Computed values

α-diplatinum silicide
functional: HISS
atomic volume: 15.2 A^3/atom
experiment: volume 15.49 Å³/atom (diffraction)

HgGaBr4 [P-1]
functional: r2SCAN+D3(BJ)+SOC
atomic volume: 31.3 A^3/atom

ZnAl<sub>2</sub>SnN<sub>4</sub> [Pm, No. 6]
functional: r2SCANh
atomic volume: 11.8 A^3/atom

W<sub>8</sub>NbMo [P-1, No. 2], (001) biaxial strain, ε = -3%
functional: HSE
atomic volume: 15.4 A^3/atom

AgTl3P2Se2 [P-4m2]
functional: DFT-LDA
atomic volume: 27.0 A^3/atom

Ba<sub>3</sub>CaS<sub>4</sub> [Cmmm, No. 65]
functional: SevenNet-l3i5 (machine-learned potential)
atomic volume: 31.1 A^3/atom

CsKCd2SPo2 [Cm], +1.2% biaxial strain in the (001) plane
functional: HSE
atomic volume: 38.5 A^3/atom

Mn2CoGa [F-43m], +1.6% biaxial strain in the (111) plane
functional: r²SCAN
atomic volume: 13.1 A^3/atom